Sn₅GeN₈ in Pm, No. 6 | PET-OMAD-S (machine-learned potential) | V/N: 15.5 Å³ per atom
karrooite (MgTi₂O₅) | MACE-MPA-0 (machine-learned potential) | V/N: 11.7 Å³ per atom [lab value: volume 11.37 Å³/atom (diffraction)]
SnO2 in P3121 | PET-MAD-S 1.6 (machine-learned potential) | V/N: 16.7 Å³ per atom [lab value: SnO2 (P42/mnm): volume 11.91 Å³/atom (diffraction)]
Si5Ge3 in P-43m | DFT-PBEsol | V/N: 21.1 Å³ per atom
Al₄As₃P in P4̄3m, No. 215 | PET-OMAD-S (machine-learned potential) | V/N: 22.2 Å³ per atom
Sb2AsPO10 in C2 | SevenNet-l3i5 (machine-learned potential) | V/N: 13.5 Å³ per atom
MgCdS₂ in P3m1, No. 156 | r2SCAN+D4 | V/N: 23.8 Å³ per atom
Cd₃HgTe₃S in Cm, No. 8 | SevenNet-l3i5 (machine-learned potential) | V/N: 33.9 Å³ per atom
RuSbS in P2₁/c, No. 14 | DFT-PBEsol | V/N: 18.1 Å³ per atom
Sn₂Si₄C₅Ge in Cm, No. 8 | DFT (LDA) | V/N: 13.0 Å³ per atom
orthorhombic tridymite (SiO₂) in C222₁, No. 20 | DFT-PBEsol | V/N: 15.2 Å³ per atom [lab value: volume 15.08 Å³/atom (diffraction)]
FePtNi2 in Pmmm | DFT-PBEsol | V/N: 12.0 Å³ per atom
zinc-blende BP in F-43m | MACE-MPA-0 (machine-learned potential) | V/N: 11.6 Å³ per atom [lab value: volume 11.77 Å³/atom (diffraction)]
AuTeI in P2₁/c, No. 14 | DFT-r2SCAN | V/N: 35.1 Å³ per atom [lab value: volume 32.36 Å³/atom (diffraction)]
HfTi2ZrS8 in P2/m | PBE+D3(BJ) | V/N: 19.9 Å³ per atom
ScMgAlO₄ in Imma, No. 74 | SevenNet-l3i5 (machine-learned potential) | V/N: 11.0 Å³ per atom
InGaSb₂ in C2, No. 5 | PET-OMAD-S (machine-learned potential) | V/N: 31.5 Å³ per atom
calcite-type CdCO₃ | PET-MAD-S 1.6 (machine-learned potential) | V/N: 11.5 Å³ per atom [lab value: volume 11.39 Å³/atom (diffraction)]
WP2 in C2/m | MACE-MPA-0 (machine-learned potential) | V/N: 14.9 Å³ per atom [lab value: volume 14.60 Å³/atom (diffraction)]
Cs₃RbBr₂I₂ in I4mm, No. 107 | PET-OMat-S (machine-learned potential) | V/N: 45.4 Å³ per atom
C40 VSi₂ | PET-OMat-S (machine-learned potential) | V/N: 12.8 Å³ per atom [lab value: volume 12.82 Å³/atom (diffraction)]
Ga3AlN4 in Pm | DFT-PBEsol | V/N: 11.1 Å³ per atom
Bi₂SeTe₂ in R3m, No. 160 | optB88-vdW | V/N: 34.0 Å³ per atom
PtS2 in P-3m1 | PBE+D3(BJ) | V/N: 17.3 Å³ per atom [lab value: volume 18.26 Å³/atom (diffraction)]
Sb₈SeS₁₁ in Pm, No. 6 | PBE+D3(BJ) | V/N: 23.7 Å³ per atom
LuZrPt₄ in C2/m, No. 12 | DFT-PBE | V/N: 18.3 Å³ per atom
Ni₂Cu₃Al₅ in Cm, No. 8 | DFT-PBEsol | V/N: 13.1 Å³ per atom
Mg3ZnO4 in R-3m | PET-OMAD-S (machine-learned potential) | V/N: 9.5 Å³ per atom
InGaO₃ in R32, No. 155 | RPBE+D3 | V/N: 11.7 Å³ per atom [lab value: InGaO3 (P63/mmc): volume 11.42 Å³/atom (diffraction)]
ZrLiSiAs in P4/nmm, No. 129 | DFT-PBEsol | V/N: 16.3 Å³ per atom
NbIrSi in Pnma, No. 62 | MACE-MPA-0 (machine-learned potential) | V/N: 15.0 Å³ per atom [lab value: volume 14.76 Å³/atom (diffraction)]
NiO in Fm-3m | MACE-MPA-0 (machine-learned potential) (remark: not the ground state) | V/N: 9.6 Å³ per atom [lab value: volume 9.12 Å³/atom (diffraction)]